We ran LDA on HfS₂ in P3̄m1 (lattice fixed to that of HfSe₂) (remark: without LO-TO splitting) and found that its top optical phonon is 311 cm-1. Experiment gives unstrained HfS2 (1T, P-3m1) a highest zone-centre phonon of 340.2 cm⁻¹ (300 K, Raman scattering). When Si₃C₂ in Imm2 (P = 5 GPa) is calculated with PBE, the longest distance from Si to its first shell of neighbours is 2.845 Å and the change in volume is -4.485 %. We ran LDA on L12 Ni₃Ge (lattice fixed to that of Ni₃Mn) and found that its mean Fermi velocity is 1.702 10⁵ m/s and its largest spin moment on one atom is 0.000 μB. When ordered Hf₀.₅Ti₀.₅Ge in Pmma (-3.6% [001] uniaxial strain, lateral dimensions fixed) is calculated with PBEsol, the density of states within about 0.2 eV of the Fermi level is 0.480 states/eV per atom and the uniaxial stress, positive in tension is -5.120 GPa.